- zirconium triselenide (P2₁/m), biaxial ε∥ = -1.5%, (001) plane: r²SCAN+D3(BJ) length of lattice vector a 5.347 Å, b lattice parameter 3.703 Å, c 9.550 Å, theoretical density 5.812 g/cm³, average nearest-neighbor distance 2.537 Å, minimum first-shell distance around Zr 2.726 Å [experiment: ZrSe3 (P21/m): a = 5.415, b = 3.753, c = 9.473 Å (295 K, powder X-ray diffraction, on the paper's own axes)]